DFT results

formula	symmetry	case	method	volume [Å³ per atom]	observed
Cu2O	Pn-3m	+1% uniaxial strain along [001]	rigid-ion Morse (force field)	13.0	unstrained Cu2O (Pn-3m): volume 12.97 Å³/atom (diffraction)
YPt2Sn	Fm-3m	-	PET-OMAD-S (machine-learned potential)	19.0	-
AuZn2	Fm-3m, cubic	-	PBEsol	17.9	-
alpha-AlF3	R-3c	-1.5% biaxial strain in the (0001) plane	PBEsol	10.8	unstrained AlF3 (R-3c): volume 10.90 Å³/atom (diffraction)
pyrite-type magnesium ditelluride	-	-	PBE	30.0	volume 28.89 Å³/atom (diffraction)
3C-silicon carbide	F-43m, cubic	+3% biaxial strain in the (110) plane	PBE	11.1	unstrained SiC (F-43m): volume 10.35 Å³/atom (diffraction)
NaCl-type scandium arsenide	-	-	PBE	20.7	volume 20.39 Å³/atom (diffraction)
boron nitride	F-43m, cubic	at 2 GPa	PET-OMAD-S (machine-learned potential)	5.8	BN (F-43m) at ambient pressure: volume 5.91 Å³/atom (diffraction)